First-principles data

The (110) surface of rock-salt LiCl (Fm-3m, #225) (7.2-Å-thick slab) was studied in r2SCAN meta-GGA, where its ionisation energy equals 7.1 eV. The (11-20) surface of In2GaP3 (P3m1) (6.1 Å film) was studied in optB88-vdW, where its ionisation energy equals 5.3 eV. Within DFT-LDA, the (100) surface of PbSn4Se5 (I4/mmm, #139) (8.5-Å-thick slab) (remark: doubtful: the k-points may have missed a band edge, or a crossing of bands) is found to have an ionisation energy of 4.7 eV. The (10-10) surface of SrCa2F6 (P-3m1, #164) (6.8-Å-thick slab) was studied in HSE06@PBE, where its ionisation energy equals 9.4 eV. The (010) surface of TiGeO4 (Cmmm, #65) (13.0-Å-thick slab) was studied in HSEsol, where its ionisation energy equals 8.9 eV. Within HSEsol, an atomically thin sheet of Sb2SeTe2 (R-3m, #166) (number of layers: 1) (remark: doubtful) is found to have an ionisation energy of 5.2 eV. A sheet of 3R-MoSe2 (R3m) (4 layers) was studied in optB88-vdW (remark: doubtful), where its ionisation energy equals 5.1 eV. An atomically thin sheet of rhombohedral GeSe (2L) was studied in rev-vdW-DF2 (remark: doubtful), where its ionisation energy equals 4.7 eV. When GeSe (orthorhombic layered, Pnma) is measured, the ionisation energy is 5.48 eV (XPS).